| crystal | symmetry | case | method | average volume per atom [Å^3/atom] | measured |
|---|---|---|---|---|---|
| ordered ZnSe₀.₅Te₀.₅ | R3m | - | MS2 | 25.2 | - |
| LuAgV₄O₁₂ | P1̄ | - | DFT-PBEsol | 14.6 | - |
| ZrSi2N4 | Pm | - | DFT-PBE | 12.4 | - |
| ordered Ba₀.₅Sr₀.₅ZrO₃ | Fm3̄m | P = 16 GPa | PET-OMAD-S (machine-learned potential) | 13.2 | - |
| NaFeO₂ (sodium ferrite) | R3̄m | AFM, alternating (112̄0) planes | DFT (LDA) | 9.0 | NaFeO2 (Pna21): volume = 13.60 Å³/atom (diffraction) |
| ordered PdNiSi₀.₅Ge₁.₅ | Pm | - | DFT-r2SCAN | 14.4 | - |
| MnCoPd3Fe3 | P-4m2 | - | DFT-PBE | 13.6 | - |
| ordered RuGe₀.₅Si₀.₅ | P2₁ | +1.5% isotropic strain within the (001) plane | PET-OMat-S (machine-learned potential) | 14.1 | - |
| Ti₅VO₁₀ | Amm2 | +1% isotropic strain within the (001) plane | CHGNet 0.3.0 (machine-learned potential) | 11.9 | - |
| Co₉S₈ (nonacobalt octasulfide) | Fm3̄m | - | MACE-MPA-0 (machine-learned potential) | 13.9 | volume = 14.39 Å³/atom (diffraction) |
| ordered AlP₀.₅As₀.₅ | R3m | - | rSCAN | 21.7 | - |
| Mg2GeO4 | P-3m1 | -0.8% uniaxial strain along [11-20] | PET-MAD-S 1.6+D3(BJ) (machine-learned potential) | 10.8 | unstrained Mg2GeO4 (Fd-3m): volume = 10.01 Å³/atom (diffraction) |
| MgCdZnO₃ | Cm | uniaxial strain ∥ [001]: +1% | DFT (LDA) | 12.9 | - |
| zinc-blende GaN | F-43m | -1.2% biaxial strain in the (001) plane | GFN1-xTB (tight binding) | 12.8 | unstrained GaN (P63mc): volume = 11.52 Å³/atom (diffraction) |
| NaBiS₂ (sodium bismuth sulfide) | R3̄m | - | DFT-PBEsol | 23.5 | - |
| ordered PdNiGe₀.₅Si₁.₅ | Pm | +1.5% isotropic strain within the (010) plane | MACE-MPA-0 (machine-learned potential) | 13.9 | - |
| LaYAl₂O₆ | I4̄2m | uniaxial strain ∥ [001]: -4.5% | DFT-r2SCAN | 10.3 | - |
| MoMnCdAl₉ | P6̄m2 | - | DFT-PBE | 16.6 | - |
| ordered In₀.₂₅Ga₀.₇₅Te₀.₂₅Se₀.₇₅ | P3m1 | +2% isotropic strain within the (0001) plane | MACE-MPA-0+D3(BJ) (machine-learned potential) | 27.7 | - |
| ordered Sn₀.₅Ge₀.₅O | P4/nmm | - | rev-vdW-DF2 | 16.0 | - |
| Ta₃Ti₂WN₆ | P3 | +1.2% isotropic strain within the (0001) plane | CHGNet 0.3.0 (machine-learned potential) | 11.2 | - |
| AlB₃N₄ | Imm2 | P = 4.5 GPa | MACE-MPA-0+D3(BJ) (machine-learned potential) | 8.8 | - |
| La₂MnAlO₆ | P4/mmm | - | MACE-MPA-0 (machine-learned potential) | 11.7 | - |
| AgIn | P3m1 | +0.8% isotropic strain within the (0001) plane | DFT-PBEsol | 20.4 | - |
| TlCu4Se3 | P4/mmm | -3% uniaxial strain along [001] | PET-OMAD-S (machine-learned potential) | 18.5 | - |
| ordered In₀.₅Al₀.₅As₀.₃₇₅Sb₀.₆₂₅ | Pmm2 | - | PET-OMat-S (machine-learned potential) | 30.5 | - |
| BaCo₄Cu₅Ge₄ | I4/mcm | - | DFT-PBE | 14.7 | - |
| CuGaSSe | Pmm2 | -2% isotropic strain within the (001) plane | DFT-PBE | 20.7 | - |
| Sc₃Ti₂N₃O₄ | I4̄m2 | P = 8 GPa | DFT-PBEsol | 10.7 | - |
| Sr3Fe2O5Br2 | I4/mmm | - | PBE+D3(BJ) | 16.4 | volume = 16.56 Å³/atom (diffraction) |
| Ge₅HfN₈ | Pm | - | DFT-PBE | 13.6 | - |
| Ni₃Sn₂Bi₂ | Cm | - | DFT-PBEsol | 18.9 | - |